Q: What does HSEsol give for Ag2PdO2 [Immm]?
A: The calculated least direct gap is 2.25 eV.

Q: What does PBE+D3 give for Ca5(BO3)3F [Cm]?
A: The formation energy is -3.07 eV per atom.

Q: What does RPBE give for antimony sulfobromide (SbSBr) [Pnma] (remark: it relaxed far from the starting structure)?
A: The lattice constant a is 10.681 Å, the lattice constant b is 4.087 Å and the lattice constant c is 11.447 Å.
Experimentally, SbSBr (Pnma) has a = 8.26, b = 3.97, c = 9.79 Å (diffraction, on the paper's own axes).

Q: What does BEEF-vdW give for 2-manganese tetraphosphide?
A: The spin moment of Mn is 0.00 μB.

Q: What does rVV10 give for tetragonal bismuth oxide bromide?
A: The formation energy is -1.24 eV per atom.
Experimentally, it has a formation enthalpy of -297 kJ/mol.

Task: estimate the r2SCAN0 result for PdCrO2 [R-3m].
Answer: bulk modulus 205 GPa

Task: estimate the HSE06+D3 result for urania (UO2) [Fm-3m].
Answer: formation energy -3.67 eV per atom
Experimentally, it has a formation enthalpy of -1085 kJ/mol (cubic, 298 K).

Task: estimate the HSE06 result for antifluorite potassium sulphide.
Answer: calculated least direct gap 3.48 eV

Q: What does HSEsol give for triclinic copper tungstate?
A: The formation energy is -1.71 eV per atom.
Experiment gives CuWO4 (P-1) a formation enthalpy of -1.9088 eV/atom (298 K).

Task: estimate the rVV10 result for Cs2CdGe3Se8 [P2_12_12_1].
Answer: volume 31.7 Å³ per atom
Measurements on Cs2CdGe3Se8 (P212121) find a volume of 31.10 Å³/atom (293 K, diffraction).

Task: estimate the BLYP result for Li3NiCoMnO6 [C2].
Answer: calculated band gap 0.95 eV

Q: What does OFR2 give for B2 TiFe?
A: The volume is 12.5 Å³ per atom.
When TiFe (Pm-3m) is measured, the volume is 13.18 Å³/atom (diffraction).

Q: What does r2SCAN give for MgFe2O4 [Imma]?
A: The spin moment of Fe is 3.79 μB.
Experimentally, MgFe2O4 (spinel, Fd-3m) has an ordered moment of 3.89 μB (for Fe, Fe3+ on tetrahedral A site, 14 mol% Mg on A sites, neutron diffraction).

Task: estimate the B3LYP result for L21 Ni2ZrSn.
Answer: volume 15.9 Å³ per atom
In the lab, it shows a volume of 15.45 Å³/atom (diffraction).

Q: What does r2SCAN+D3 give for α-lithium zinc phosphate?
A: The electronic permittivity is 2.59.

Task: estimate the r2SCAN0 result for EuZn2P2 [P-3m1].
Answer: lattice constant a 4.075 Å and lattice constant c 7.018 Å
In the lab, it shows a = 4.085, c = 7.002 Å (trigonal anti-La2O3 (CaAl2Si2) type, single crystal, 213 K, single-crystal X-ray diffraction).